r²SCAN predicts that SbAsO₃ (P2₁/c, No. 14) has a ΔEf of -1.35 eV per atom.

GGA-PBE gives Ti₃Si (Pm3̄n, No. 223) a crystallographic density Dx of 4.57 g cm⁻³, a formation energy ΔEcp relative to the most competing phases of 67 meV per atom, an E_coh of 5.55 eV per atom and a N(EF) of 1.56 per eV per atom.

r2SCAN, at 300 K with vibrations predicts that Te₄O₁₁F₂ (C2, No. 5) has an equilibrium volume at room temperature (r2SCAN + phonons) of 11.56 Å³ per atom.

r2SCAN+U+rVV10 predicts that CsBiMn4Cl6 (F-43m) has a ΔEf of -1.28 eV per atom.

r2SCAN+U gives Cs₂RbCrO₄ (P2₁, No. 4) a ΔEf of -1.98 eV per atom.

HSE06 predicts that BaCd2ZnSe4 (I-42m) has a computed energy gap of 0.77 eV.

r²SCAN predicts that W₂FeCoSi₂ (Ama2, No. 40) (spin-restricted) has a crystallographic density Dx of 12.40 g cm⁻³, an E_coh of 6.03 eV per atom and a N(EF) of 0.722 per eV per atom.

r²SCAN gives V₃Be₂ (P4/mbm, No. 127) a max. atomic moment of 0.83 Bohr magnetons, a magnetisation μ0M of 0.00 T, an absolute value of the spin polarization at EF of 0.0 % and an E(lowest non-FM order) − E(FM) of -10 meV per magnetic atom.

HSE06 gives HgSe (I4/m, No. 87) a computed energy gap of 1.89 eV. As measured, HgSe (F-43m) has a band gap of 0.0 eV (zero-gap material).

GGA-PBE gives Sb₂O₃ (Pnma, No. 62) a volume per atom of 20.6 Å³ per atom. When Sb2O3 (Fd-3m) is measured, the volume is 17.17 Å³/atom (diffraction).

r²SCAN gives Th₄Mn₆Ge₄C₃ (C2/m, No. 12) a crystallographic density Dx of 8.56 g cm⁻³, a formation energy ΔEcp relative to the most competing phases of 50 meV per atom, an E_coh of 5.29 eV per atom and a N(EF) of 0.22 per eV per atom.

GGA-PBE gives TaNiSn (F4̄3m, No. 216) a crystallographic density Dx of 11.00 g cm⁻³, a formation energy ΔEcp relative to the most competing phases of 138 meV per atom, an E_coh of 5.42 eV per atom and a N(EF) of 0.91 per eV per atom.

r²SCAN predicts that LiZr₂N₃ (R3̄m, No. 166) has a computed energy gap of 1.49 eV.

r²SCAN gives BaH₂ (Fm3̄m, No. 225) a volume per atom of 21.2 Å³ per atom. Experiment gives BaH2 (Pnma) a volume of 18.54 Å³/atom (diffraction).

r²SCAN predicts that CaPt₂O₄ (I4₁/a, No. 88) has a net spin moment of 0.00 μ_B/atom.

r²SCAN gives Cs₃CuO₃ (P6₃/m, No. 176) a crystallographic density Dx of 4.59 g cm⁻³, a formation energy ΔEcp relative to the most competing phases of 19 meV per atom and an E_coh of 3.21 eV per atom.